AgCrS2 [R-3m] / r²SCAN / B/G: 3.59 / speed of longitudinal sound waves: 4.72 km s⁻¹ / shear-wave speed c_s: 2.13 km s⁻¹ / average sound velocity: 2.40 km s⁻¹ / θ_D: 265 K / minimum lattice thermal conductivity: 0.69 W/(m·K)
Hf4N4Sc [I4/m] / r²SCAN (remark: metallic, and in good metals electrons carry most of the heat) / B/G: 1.59 / speed of longitudinal sound waves: 5.91 km s⁻¹ / shear-wave speed c_s: 3.46 km s⁻¹ / average sound velocity: 3.83 km s⁻¹ / θ_D: 487 K / minimum lattice thermal conductivity: 1.3 W/(m·K)
ordered TiGa0.5Al0.5 [P4/mmm] / r²SCAN (remark: metallic, and in good metals electrons carry most of the heat) / B/G: 1.56 / speed of longitudinal sound waves: 6.74 km s⁻¹ / shear-wave speed c_s: 3.97 km s⁻¹ / average sound velocity: 4.40 km s⁻¹ / θ_D: 523 K / minimum lattice thermal conductivity: 1.3 W/(m·K)
Pd3Zr [P63/mmc] / r²SCAN (remark: metallic, and in good metals electrons carry most of the heat) / B/G: 2.65 / speed of longitudinal sound waves: 5.12 km s⁻¹ / shear-wave speed c_s: 2.56 km s⁻¹ / average sound velocity: 2.87 km s⁻¹ / θ_D: 340 K / minimum lattice thermal conductivity: 0.90 W/(m·K)
AgSc2Zn3 [Fmmm] / r²SCAN (remark: metallic, and in good metals electrons carry most of the heat) / B/G: 1.81 / speed of longitudinal sound waves: 4.93 km s⁻¹ / shear-wave speed c_s: 2.78 km s⁻¹ / average sound velocity: 3.09 km s⁻¹ / θ_D: 354 K / minimum lattice thermal conductivity: 0.86 W/(m·K)
C12H10Br2CdN4S2 [C2/c] / r2SCAN+rVV10 / B/G: 2.71 / speed of longitudinal sound waves: 3.65 km s⁻¹ / shear-wave speed c_s: 1.82 km s⁻¹ / average sound velocity: 2.04 km s⁻¹ / θ_D: 263 K / minimum lattice thermal conductivity: 0.76 W/(m·K)
IrO6SrTe [P-31c] / r²SCAN / B/G: 2.28 / speed of longitudinal sound waves: 5.06 km s⁻¹ / shear-wave speed c_s: 2.66 km s⁻¹ / average sound velocity: 2.98 km s⁻¹ / θ_D: 366 K / minimum lattice thermal conductivity: 0.98 W/(m·K)
Al3Ir2Sr2 [C2/m] / r²SCAN (remark: metallic, and in good metals electrons carry most of the heat) / B/G: 1.94 / speed of longitudinal sound waves: 4.34 km s⁻¹ / shear-wave speed c_s: 2.40 km s⁻¹ / average sound velocity: 2.67 km s⁻¹ / θ_D: 285 K / minimum lattice thermal conductivity: 0.65 W/(m·K)
Cd5HgO6 [C2/m] / r²SCAN / B/G: 3.89 / speed of longitudinal sound waves: 4.67 km s⁻¹ / shear-wave speed c_s: 2.04 km s⁻¹ / average sound velocity: 2.31 km s⁻¹ / θ_D: 290 K / minimum lattice thermal conductivity: 0.87 W/(m·K)
SnSe2 [I-42d] / r2SCAN+rVV10 / B/G: 1.73 / speed of longitudinal sound waves: 2.61 km s⁻¹ / shear-wave speed c_s: 1.49 km s⁻¹ / average sound velocity: 1.66 km s⁻¹ / θ_D: 158 K / minimum lattice thermal conductivity: 0.32 W/(m·K) [experimental value: SnSe2 (1T, CdI2-type, P-3m1): Debye temperature = 180 K (powder, calorimetric, low-temperature heat capacity)]
AgAl2Y6 [Immm] / r²SCAN (remark: metallic, and in good metals electrons carry most of the heat) / B/G: 1.76 / speed of longitudinal sound waves: 4.46 km s⁻¹ / shear-wave speed c_s: 2.53 km s⁻¹ / average sound velocity: 2.82 km s⁻¹ / θ_D: 276 K / minimum lattice thermal conductivity: 0.58 W/(m·K)
CuAuF6 [R-3] / r²SCAN / B/G: 1.07 / speed of longitudinal sound waves: 3.10 km s⁻¹ / shear-wave speed c_s: 2.00 km s⁻¹ / average sound velocity: 2.20 km s⁻¹ / θ_D: 278 K / minimum lattice thermal conductivity: 0.71 W/(m·K)